Calculated properties

formula & symmetry & theory & enthalpy of formation [eV/atom] & lab value \\
\hline
Co$_{12}$PaB$_{6}$ & #166 & r2SCAN & -0.25 & - \\
TlNa$_{2}$Cl$_{3}$ & #26 & optB86b-vdW & -1.67 & - \\
Y$_{3}$CBi & #221 & r2SCAN & -0.68 & - \\
HfTiO4 & P-1 & HSE06 & -3.40 & HfTiO4 (orthorhombic alpha-PbO2 type, disordered, Pbcn): formation enthalpy -2034 kJ/mol (powder, 298 K, oxide-melt solution calorimetry with tabulated oxide enthalpies) \\
tetragonal TbNi2Si2 & I4/mmm, #139 & r2SCAN & -0.88 & - \\
Sr3V3Sb2O14 & P-1 & r2SCAN & -2.58 & - \\
zircon VDyO$_{4}$ & - & r2SCAN+rVV10 & -3.36 & - \\
CdCaSi$_{2}$P$_{4}$ & #5 & r2SCAN & -0.48 & - \\
Ta$_{4}$InBi$_{3}$O$_{16}$ & #1 & HSE06 & -2.27 & - \\
CoLi$_{2}$O$_{2}$F & #164 & r2SCAN+U & -2.19 & - \\
AlZn$_{3}$Tb$_{4}$ & #47 & r2SCAN & -0.41 & - \\
ZnAlAsS & R3m & HSEsol & -0.79 & - \\
Ga$_{3}$Sr$_{3}$N$_{5}$ & #2 & r2SCAN & -0.76 & - \\
AgIrY$_{4}$ & #216 & r2SCAN & -0.50 & - \\
Ga11Se16 & P-4m2 & r2SCAN & -0.54 & - \\
ZnLiCsTe$_{2}$ & #119 & r2SCAN+rVV10 & -1.05 & - \\
spinel Rh$_{2}$MgO$_{4}$ & - & r2SCAN & -1.51 & - \\
cubic SrSi$_{2}$ & - & r2SCAN & -0.42 & SrSi2 (I41/amd): formation enthalpy -120.9 kJ/mol, or -0.4177 eV/atom (298 K, Knudsen effusion mass spectrometry and weight loss) \\
Ga$_{2}$InSb$_{3}$ & #9 & r2SCAN+rVV10 & -0.20 & - \\
Zn2CoSiO5 & C2/m & r2SCAN+U & -2.03 & - \\
VIn$_{3}$O$_{7}$ & #63 & r2SCAN & -2.02 & - \\
Nd5Mg2 & C2/c & r2SCAN & -0.04 & - \\
Dy$_{2}$BaS$_{4}$ & #141 & HSE06 & -2.28 & - \\
ZnCdSe$_{2}$ & #115 & r2SCAN & -0.79 & - \\
AuZr$_{3}$S & #63 & r2SCAN+rVV10 & -1.03 & - \\
PaCaF$_{6}$ & #150 & r2SCAN & -4.14 & - \\
Al$_{4}$Ga$_{2}$O$_{9}$ & #165 & HSE06 & -2.74 & - \\
Bi$_{2}$ZnZr$_{6}$ & #189 & r2SCAN & -0.41 & - \\
Ga$_{2}$ZnS$_{4}$ & #164 & HSE06+D3 & -0.73 & - \\
CoMgF$_{6}$ & #148 & r2SCAN+U & -2.53 & - \\
InBiS$_{3}$ & #62 & r2SCAN+rVV10 & -0.62 & - \\
Bi$_{2}$Rh$_{3}$La$_{2}$ & #59 & r2SCAN+rVV10 & -0.80 & - \\